Simulation summary

Calculations on ZnHfN2 (I-42d) (+0.8% biaxial strain in the (001) plane) with QSGW yield a computed E_g^dir of 4.378 eV.
With PBEsol, we obtain for Ga7P5As2 (R3m, rhombohedral) a formation enthalpy of -0.37 eV atom⁻¹.
When TiO2 (rutile, P42/mnm) at ambient pressure is measured, the highest zone-centre phonon is 826 cm⁻¹ (Raman-active B2g mode). Calculations on ramsdellite TiO2 (Pnma, orthorhombic) (under 5 GPa) with GFN1-xTB (tight binding) (remark: without LO-TO splitting) yield a top zone-centre optical mode of 771 1/cm.
With PBEsol, we obtain for lithium magnesium zinc hydride (Li2MgZnH6) (R3, rhombohedral) a cell volume per atom of 8.7 Å3/atom.
With r2SCAN, we obtain for HfPtPd2 (I4/mmm) a density of electronic states g(E) within roughly 0.2 eV on either side of the Fermi level of 0.355 states/eV per atom, a mean Fermi velocity ⟨v_F⟩ of 5.194 10⁵ m/s, an unscreened plasma energy averaged over polarisation directions of 4.413 eV, a Drude plasma frequency for light polarized in the basal plane of 3.956 eV, a Drude plasma energy ħω_p along the c axis of 5.209 eV and a direction-averaged resistivity scaling figure of merit (ρ_0λ) of 16.27 10⁻¹⁶ Ω m².
With PBEsol, we obtain for pyrite-type MgO2 (uniaxially strained by +3% along [001], zero transverse strain) an E_strain of 6.217 meV/atom and a uniaxial stress σ (positive in tension) of 6.732 GPa.
Calculations on strontium aluminum iron oxide (Sr6AlFeO2) (Fm-3m, cubic) (-1% strain applied along the [111] axis) with HSE06 yield a computed electronic band gap of 0.00 eV.
With BEEF-vdW, we obtain for rubidium potassium gold antimonide (RbKAuSb) (P2_1/m, monoclinic) a formation enthalpy of -0.53 eV atom⁻¹.
With HSE12s, we obtain for Si4GeC3 (P-43m, cubic) a computed electronic band gap of 0.00 eV.
With vdW-DF-cx, we obtain for ScNaO2 (R-3m) a formation enthalpy of -2.89 eV atom⁻¹.
Calculations on the Sc-Pb compound Sc3Pb (P6_3/mmc, hexagonal) with PBEsol yield a K_0 of 68 GPa.
Calculations on strontium ruthenium mercury oxide (Sr2RuHgO6) (C2/m, monoclinic) with r2SCAN yield a net spin moment of 0.20 μB per atom.
With rVV10, we obtain for ZrPt2S5Se (P3m1, trigonal) a formation enthalpy of -0.81 eV atom⁻¹.
Calculations on platinum indium sulfide (Pt3In2S2) (R-3m, rhombohedral) (cell parameters taken from Rh3In2S2) with vdW-DF3-opt1 yield a density of electronic states g(E) within roughly 0.2 eV on either side of the Fermi level of 0.447 states/eV per atom.
With HSE06, we obtain for Cs6B2S5O (Pm) (remark: doubtful: it includes the strain energy of another functional's geometry) an enthalpy of mixing ΔH_mix from the P63/m end members Cs3BO3 and Cs3BS3 of -1.091 meV/atom.
With HSE06, we obtain for niobium nickel silicide (NbNi2Si3) (P-4m2, tetragonal) (cell parameters taken from VNi2Si3) (remark: without LO-TO splitting) a top zone-centre optical mode of 420 1/cm.
When unstrained SiC (24-layer polytype, R3m) is measured, the volume is 10.37 Å³/atom (diffraction). With WC, we obtain for SiC (P42/mnm) (+0.8% biaxial strain in the (001) plane) a cell volume per atom of 11.0 Å3/atom.
With HSE06, we obtain for Ca2CoZnO2Se2 (P3m1) (remark: not the ground state) a cell volume per atom of 18.8 Å3/atom.
Calculations on RbCsY2Se4 (P-6m2) with r2SCAN yield a m_e* of 0.53 m_0.
Calculations on manganese gallium sulfide (MnGa2S4) (I-4, tetragonal) ((001) biaxial strain, ε = -3%) with r2SCAN yield a lowest optical-branch frequency at the BZ center (negative for an imaginary mode) of 103.1 1/cm.
With SOGGA, we obtain for BaSrAu2P2 (Imm2) a computed electronic band gap of 0.00 eV.
With r2SCAN, we obtain for NiAlGe (F-43m) a unit-cell edge length a of 5.590 Å, a ρ_calc of 6.019 g/cm³, a mean nearest-neighbour distance of 2.421 Å, a shortest Al nearest-neighbour distance of 2.421 Å and a maximum first-shell Al–neighbour separation r_max of 2.421 Å.
Calculations on the Ti-Ta-Al compound TiTaAl4 (Amm2, orthorhombic) with r2SCAN yield a formation enthalpy of -0.38 eV atom⁻¹.
Calculations on ordered Sc0.625Al0.375N (R-3m, rhombohedral) with r2SCAN yield a unit-cell edge length a of 3.074 Å, a unit cell dimension c of 59.85 Å, a ρ_calc of 4.248 g/cm³ and a mean nearest-neighbour distance of 2.150 Å.
Calculations on cadmium mercury tin sulfide (Cd3HgSn4S4) (Cm, monoclinic) (uniaxially strained by +2% along [001], zero transverse strain) with PBEsol yield a density of electronic states g(E) within roughly 0.4 eV on either side of the Fermi level of 0.236 states/eV per atom, an E_strain of 1.704 meV/atom and a uniaxial stress σ (positive in tension) of 1.046 GPa.
With PBEsol+D3(BJ), we obtain for In2Ga2S3Se (P3m1, trigonal) a lowest optical-branch frequency at the BZ center (negative for an imaginary mode) of 22.36 1/cm.
With r2SCAN, we obtain for molybdenum silicide (Mo2Si) (I4/mcm, tetragonal) ([100], [001] shear strain component = +5.4%) a density of electronic states g(E) within roughly 0.2 eV on either side of the Fermi level of 0.745 states/eV per atom, an E_strain of 19.41 meV/atom and a σ_shear of 7.944 GPa.
Calculations on Ga2AlB2P5 (R3m) (on the lattice of Ga2AlB2As5) with r²SCAN0+SOC yield a computed electronic band gap of 2.26 eV.
With HISS, we obtain for TlTeS (Cmcm, orthorhombic) (under 4.5 GPa) (remark: doubtful: it relaxed to a cell whose proportions differ from the given one's by over 8%) a lowest optical-branch frequency at the BZ center (negative for an imaginary mode) of -78.73 1/cm.
With r2SCAN, we obtain for HfTiN2S (I4mm) a cell volume per atom of 18.3 Å3/atom.
With PBEsol, we obtain for Mg6Al2N (Fm-3m) (on the lattice of Mg6In2N) (remark: without LO-TO splitting) a top zone-centre optical mode of 428 1/cm.
Calculations on the Co-Ni-Al compound CoNiAl2 (P4/mmm, tetragonal) (cell parameters taken from CoNiZn2) with r2SCAN yield a net spin moment of 0.25 μB per atom.